Compound & Space group & Case & experimental value & Theory & Cell volume per atom [Å3/atom] \\
\hline
Y₂TcRuSi₂ & Pmn2₁, no. 31 & - & - & r2SCAN & 18.1 \\
In₄Sn & P3m1, no. 156 & - & - & r2SCAN+rVV10 & 25.9 \\
orthorhombic K₃SbS₄ & - & - & volume = 29.12 Å³/atom (diffraction) & r2SCAN+rVV10 & 28.4 \\
Ti7InH2 & P-6m2 & - & - & PBEsol & 14.0 \\
Sr3P4 & Fdd2 & - & volume = 25.90 Å³/atom (diffraction) & r2SCAN+rVV10 & 25.7 \\
BiAlO3 & P4mm & - & - & r2SCAN & 11.8 \\
BiScO4 & I41md & - & - & r2SCAN & 13.0 \\
Sr₃MgNb₂O₉ & P3̄m1, no. 164 & - & - & r2SCAN & 12.8 \\
Li₇Si₂ & Fm3̄m, no. 225 & - & - & r2SCAN & 15.4 \\
NbNiP2 & Pnma & - & volume = 13.78 Å³/atom (diffraction) & r2SCAN & 13.7 \\
NaNbBr4Cl4 & P1 & no spin & - & optB86b-vdW & 28.1 \\
Na₂MgH₄ & Cmce, no. 64 & - & - & r2SCAN+rVV10 & 12.0 \\
BaIr₂As₂ & I4/mmm, no. 139 & - & - & r2SCAN & 21.5 \\
Ba₂NiTiO₅ & Pmmm, no. 47 & - & - & r2SCAN+rVV10 & 13.4 \\
Th₂TcAl₃ & R3̄m, no. 166 & - & - & r2SCAN & 20.4 \\
SrCaPt & Pnma, no. 62 & - & - & r2SCAN & 28.4 \\